DFT results

According to DFT-r2SCAN, Ba2LaCu3O7 (Pmmm) has a volume of 14 Å³ per atom.

At the LAK level, C2ScTlZn (P-4m2) (under 5 GPa pressure) shows a calculated band gap of 0.0 eV.

According to DFT-PBEsol, CdHgSe4Zn2 (P3m1) (remark: doubtful: the gap is so narrow that the bands may be inverted) has a hole mass (harmonic mean over directions) of 0.093 m_e.

When SbZn (Pbca) is measured, the volume is 24.41 Å³/atom (diffraction). According to DFT-PBEsol, orthorhombic SbZn (Pbca) has a volume of 24 Å³ per atom.

At the DFT-PBE level, cubic perovskite BaCrO3 (remark: not the ground state) shows a volume of 12 Å³ per atom.

At the MEAM (force field) level, Co2Cu3 (R-3m) (ε_biax = +1% in the (0001) plane) shows an energy relative to the unstrained cell of 2.026 meV/atom and a mean in-plane stress, positive in tension of 2.727 GPa.

According to DFT-PBEsol, BiBr6Cs2Na (Fm-3m) has a density of 4.413 g/cm³, a mean distance to the nearest neighbour of 3.070 Å, a lattice constant a of 11.37 Å and a mean distance from the Na site to its 6 nearest neighbours of 2.857 Å.

At the DFT-PBEsol level, As2CrKO7 (C2) shows a lattice constant a of 7.521 Å, a lattice constant b of 8.383 Å, a lattice constant c of 6.521 Å, a density of 3.008 g/cm³, a mean distance to the nearest neighbour of 1.818 Å and a β of the conventional cell of 108.6 °.

At the DFT-r2SCAN level, Ga2InN3 (I-4m2) shows a volume of 13 Å³ per atom.

As measured, TiO2 (P42/mnm) has a band gap of 3.0 eV (rutile, direct). At the DFT-HSE06 level, rutile TiO2 (P42/mnm) shows a calculated band gap of 3.5 eV.

According to DFT-HSE06, KLiTa2O6 (R3) (+0.75% biaxial strain in the (0001) plane) has a calculated band gap of 4.2 eV.

According to PBE+U, Al9GdLu2Ni6 (P6/mmm) has a formation energy of -0.6 eV per atom.

According to PBE+D3(BJ), AsHg6P (P-6m2) has a volume of 22 Å³ per atom.

At the DFT-PBEsol level, Cr2HF (P-4m2) (at 1.5 GPa) (remark: not the ground state) shows a magnetic moment of 1.3 μB per atom.

At the DFT (LDA) level, GaB5N3P3 (P3m1) shows a volume of 9 Å³ per atom.

At the DFT-PBE level, RhRuZn2 (Fm-3m) shows a volume of 14 Å³ per atom.